Computed values

D1a WNi4, under uniaxial strain of +2% in the [100] direction, other dimensions fixed / PBEsol (remark: without LO-TO splitting) / highest zone-center phonon frequency 262 cm⁻¹
double perovskite Ba2YSbO6 (space group No. 225) / DSH / calculated smallest direct gap 7.074 eV
ZrTe2 (space group No. 166), -1% biaxial strain parallel to (0001) / rVV10 / lowest optical phonon at the zone centre (negative if imaginary) 93.70 cm⁻¹
LaNiZnSi (space group R3m) / PET-OMat-S (machine-learned potential) / bulk modulus 81 GPa
Ca3AlO (space group No. 221) / PBEsol / formation energy -1.3 eV per atom
InAl2BN4 (space group No. 111), uniaxial strain ∥ [001]: +1.2% / PET-OMAD-S (machine-learned potential) / energy relative to the unstrained cell 0.876 meV/atom / uniaxial stress, positive in tension 2.347 GPa
ScAl4N5 (space group No. 119) / LDA / calculated band gap 2.5 eV [measured: Sc0.20Al0.80N (wurtzite, P63mc): band gap 5.4 eV (film, optical absorption)]
BaSrW2O8 (space group No. 119) / r2SCAN / density 5.498 g/cm³ / mean distance to the nearest neighbour 1.919 Å / lattice constant a 7.870 Å / lattice constant c 7.029 Å / mean distance from W to its 4 nearest neighbours 1.780 Å
NaLiAgP (space group No. 216) / PET-MAD-S 1.6 (machine-learned potential) / shear modulus (Hill average) 19.94 GPa / Young's modulus (Hill average) 53.32 GPa / elastic constant C11 71.08 GPa / elastic constant C12 46.37 GPa / elastic constant C44 27.47 GPa / Poisson's ratio (Hill average) 0.337
BaAl2Te2Se2 (space group Pnc2) / LDA (remark: doubtful: it includes the strain energy of another functional's geometry) / formation energy -1.1 eV per atom
Fe2CoIr6 (space group P-31m) / r2SCAN (remark: doubtful) / lowest optical phonon at the zone centre (negative if imaginary) 90.27 cm⁻¹
CsVN2 (space group Fd-3m) / PET-OMAD-S (machine-learned potential) / volume 18 Å³ per atom
CrAs2 (space group No. 187) / PET-OMat-S+D3(BJ) (machine-learned potential) / shear modulus (Hill average) 41.42 GPa / Young's modulus (Hill average) 107.3 GPa / elastic constant C11 94.18 GPa / elastic constant C12 52.48 GPa / elastic constant C13 74.79 GPa / elastic constant C33 318.0 GPa
GeS2 (space group P41212) / PBEsol / static dielectric constant 11
Rh2Cu3 (space group No. 166) / PBEsol / density of states within about 0.2 eV of the Fermi level 0.850 states/eV per atom / shear modulus (Hill average) 93.79 GPa / Young's modulus (Hill average) 245.0 GPa / elastic constant C11 379.6 GPa / elastic constant C12 145.2 GPa / elastic constant C13 125.1 GPa
SrWO3 (space group Pm-3m) / PBEsol / density of states within about 0.4 eV of the Fermi level 0.325 states/eV per atom / highest zone-centre vibration of the computed cell 753.0 cm⁻¹
Ti2WIn (space group No. 123), under uniaxial strain of +3% in the [110] direction, other dimensions fixed / PBEsol / lowest optical phonon at the zone centre (negative if imaginary) 111.1 cm⁻¹
Hg4ZnS3Se2 (space group No. 160) / HSE06 / calculated smallest direct gap 0.294 eV
Ca3Al2S6 (space group R3) / r²SCAN+rVV10 / volume 24 Å³ per atom
BeCd4S5 (space group I-4), at 2 GPa / PBEsol / calculated band gap 1.6 eV
Be2C3 (space group No. 58), uniaxial strain ∥ [010]: +3.6% / PET-OMAD-S (machine-learned potential) / volume 8 Å³ per atom
SbBr3 (space group No. 2), at 4 GPa / LDA / calculated band gap 1.8 eV
Sn3Ge5 (space group I-42m) / vdW-DF3-opt2 / density of states within about 0.4 eV of the Fermi level 0.466 states/eV per atom
BaCoO2 (space group No. 63) / HSE06 / largest spin moment on one atom 0.944 μB